{"compound": "wurtzite AlN with 6.25% Mg and 2.08% W on the cation sublattice", "system": "σ = 0, single SQS configuration, Al₄₄Mg₃WN₄₈", "method": "PBEsol", "remark": "the same calculation in HSE06 missed its lab check", "calculated VBM–CBM gap (counting any defect levels) [eV]": 1.8}
{"compound": "Zn+V co-substituted AlN in the zinc blende structure (cation site fractions: Zn 33.3%, V 16.7%)", "system": "σ = 0, single SQS configuration, Al₂₄Zn₁₆V₈N₄₈", "method": "r2SCAN", "remark": "the same calculation in HSE06 missed its lab check", "calculated VBM–CBM gap (counting any defect levels) [eV]": 0.2}
{"compound": "(010) 180° domain wall in orthorhombic Pca21 HfO₂", "system": "with the tetragonal pattern kept and the polar layers shifted by half a cell", "method": "HSE06 on r²SCAN+rVV10 geometries", "remark": "not checked against measurements", "calculated VBM–CBM gap (of a single domain, on the supercell's k-mesh) [eV]": 6.1, "calculated VBM–CBM gap (with the walls, on the supercell's k-mesh) [eV]": 6.1, "valence-band edge shift with respect to the single domain [eV]": 0.06, "change in conduction band minimum from the single-domain value [eV]": 0.01}
{"compound": "wurtzite AlN with Sc on 25% of the cation sites", "system": "(0001) film at 0% biaxial strain, one quasi-random Al36Sc12N48 cell", "method": "PBEsol", "remark": "the same calculation in HSE06 missed its lab check", "calculated VBM–CBM gap (counting any defect levels) [eV]": 3.4}
{"compound": "strontium-doped Hf₀.₇₅Zr₀.₂₅O₂ in the polar Pca2_1 phase, Sr on 6.25% of cation sites with compensating V_O on 3.12% of O sites", "system": "σ = 0, single SQS configuration, Hf₂₃Zr₇Sr₂O₆₂", "method": "r²SCAN+rVV10", "remark": "not checked against measurements", "calculated VBM–CBM gap (counting any defect levels) [eV]": 4.0}
{"compound": "Nb3Cl8", "space_group": "P-3m1", "measured": "optical gap = 1.12 eV (100 nm, optical absorption peak)", "method": "RPBE//rev-vdW-DF2", "remark": "open d shells are described poorly without a U; on a k-mesh that can miss the band edges", "calculated VBM–CBM gap [eV]": 0.2}
{"compound": "polar Pca2₁ phase of ZrO₂ with 3.12 cat.% Nb and N on 1.56% of anion sites", "system": "zero external stress, single Zr₃₁NbO₆₃N SQS cell, concerted ferroelectric switching via tetragonal geometry", "method": "HSE06 on r²SCAN+rVV10 geometries", "calculated VBM–CBM gap (at the transition state) [eV]": 4.8}
{"compound": "Ga-doped rutile TiO₂ with 1 Ga replacing Ti and 1 interstitial H per 16 formula units", "system": "energetically preferred among sampled configurations, mechanically free, P1 structure", "method": "DD-PBE0 on r²SCAN+rVV10 geometries", "remark": "not checked against measurements; the rutile cell can't hold a distortion that may lower it", "calculated VBM–CBM gap [eV]": 3.2}
{"compound": "4-layer-thick WS₂ sheet with the atomic-plane sequence AbA BaB AcA CaC", "system": "registry given bottom first, anions in caps", "method": "HSE06 on r²SCAN+rVV10 geometries", "remark": "not checked against measurements", "calculated VBM–CBM gap [eV]": 1.7}
{"compound": "rock salt Ga0.75Sc0.25N with compensating vacancies on 4.17% of the cation sites and compensating vacancies on 4.17% of the N sites", "system": "σ = 0, single SQS configuration, Ga₃₄Sc₁₂N₄₆", "method": "r²SCAN+rVV10", "remark": "the same calculation in HSE06 missed its lab check", "calculated VBM–CBM gap (counting any defect levels) [eV]": 1.9}
{"compound": "antipolar orthorhombic (Pbca) HfO₂ co-doped with 12.5 cat.% La and 6.25 cat.% W", "system": "σ = 0, single SQS configuration, Hf₂₆La₄W₂O₆₄", "method": "HSE06 on r²SCAN+rVV10 geometries", "remark": "not checked against measurements", "calculated VBM–CBM gap (counting any defect levels) [eV]": 3.7}
{"compound": "Ca₂TiO₄", "space_group": "Pbca", "method": "HSE06 on r²SCAN+rVV10 geometries", "calculated VBM–CBM gap [eV]": 4.0}
{"compound": "wurtzite-phase GaN", "system": "(0001) growth plane, -2% biaxial strain", "method": "G0W0@r²SCAN on r²SCAN+rVV10 geometries", "remark": "the same calculation in HSE06 missed its lab check", "calculated VBM–CBM gap [eV]": 3.7}
{"compound": "Hf₀.₅Zr₀.₅O₂:Sc (12.5 cat%) in the monoclinic P21/c phase with compensating V_O on 3.12% of sites", "system": "epitaxial constraint: polar phase (001), biaxial strain +2%, orientation of lowest energy for this phase, 1 SQS, Hf₁₄Zr₁₄Sc₄O₆₂", "method": "HSE06 on r²SCAN+rVV10 geometries", "remark": "not checked against measurements", "calculated VBM–CBM gap (counting any defect levels) [eV]": 5.0}
{"compound": "wurtzite AlN alloyed with La at 8.33% of the cation sites", "system": "(0001) film with εxx = εyy = +2% in the film plane, one Al₄₄La₄N₄₈ SQS supercell, all dipoles reversed together via the layered hexagonal structure", "method": "HSE06 on r²SCAN+rVV10 geometries", "calculated VBM–CBM gap (at the transition state) [eV]": 3.5}
{"compound": "monoclinic (P21/c) HfO2 with Sr on 3.12% of the cation sites and compensating vacancies on 1.56% of the O sites", "system": "clamped to the polar phase's (001) plane at +3% biaxial strain, in its own lowest orientation, one quasi-random Hf31SrO63 cell", "method": "HSE06 on r²SCAN+rVV10 geometries", "remark": "not checked against measurements", "calculated VBM–CBM gap (counting any defect levels) [eV]": 5.5}
{"compound": "wurtzite ZnO alloyed with Mg at 16.7% of the cation sites", "system": "(0001)-oriented film at 0% biaxial strain, single Zn₄₀Mg₈O₄₈ special quasirandom structure", "method": "HSE06 on r²SCAN+rVV10 geometries", "remark": "this method missed its lab check", "calculated VBM–CBM gap (counting any defect levels) [eV]": 3.0}
{"compound": "Mg/Ti co-substituted AlN in the layered hexagonal phase, kept flat, with cation-site fractions of 8.33% and 8.33%, respectively", "system": "εxx = εyy = 0% referred to the wurtzite phase's (0001) plane, one SQS realization, Al₄₀Mg₄Ti₄N₄₈", "method": "r²SCAN+rVV10", "remark": "the same calculation in HSE06 missed its lab check", "calculated VBM–CBM gap (counting any defect levels) [eV]": 1.3}
{"compound": "w-Al₀.₆₇Sc₀.₃₃N:(Ti,C) with Ti substituting 8.33% of cations and C substituting 8.33% of anions", "system": "σ = 0, single SQS configuration, Al₂₈Sc₁₆Ti₄C₄N₄₄", "method": "HSE06", "remark": "this method missed its lab check", "calculated VBM–CBM gap (counting any defect levels) [eV]": 3.4}
{"compound": "halite-type Al₀.₆₇Sc₀.₃₃N with lanthanum replacing 4.17% of the host cations", "system": "σ = 0, single SQS configuration, Al₃₀Sc₁₆La₂N₄₈", "method": "HSE06 on r²SCAN+rVV10 geometries", "remark": "this method missed its lab check", "calculated VBM–CBM gap (counting any defect levels) [eV]": 2.2}
{"compound": "polar orthorhombic (Pca21) Hf0.5Zr0.5O2 with Y on 12.5% of the cation sites and Nb on 12.5% of the cation sites", "system": "stress-free, one quasi-random Hf12Zr12Y4Nb4O64 cell, lowest unconstrained path found for polarization reversal in 32 formula units", "method": "HSE06 on r²SCAN+rVV10 geometries", "calculated VBM–CBM gap (at the transition state) [eV]": 4.8}
{"compound": "Nd-doped zinc-blende AlN (25% of cations replaced)", "system": "σ = 0, single SQS configuration, Al₃₆Nd₁₂N₄₈", "method": "HSE06 on r²SCAN+rVV10 geometries", "remark": "this method missed its lab check; 4f levels left out", "calculated VBM–CBM gap (counting any defect levels) [eV]": 3.5}
{"compound": "tetragonal (P42/nmc) Hf0.5Zr0.5O2 with Ce on 12.5% of the cation sites", "system": "clamped to the polar phase's (111) plane at 0% biaxial strain, in its own lowest orientation, one quasi-random Hf14Zr14Ce4O64 cell", "method": "r2SCAN", "remark": "not checked against measurements; the tetragonal cell is distorted, and is tetragonal only on average", "calculated VBM–CBM gap (counting any defect levels) [eV]": 2.4}
{"compound": "wurtzite GaN with La on 8.33% of the cation sites", "system": "stress-free, one quasi-random Ga44La4N48 cell, uniform polarization reversal through the layered hexagonal structure", "method": "HSE06 on r²SCAN+rVV10 geometries", "calculated VBM–CBM gap (at the transition state) [eV]": 2.5}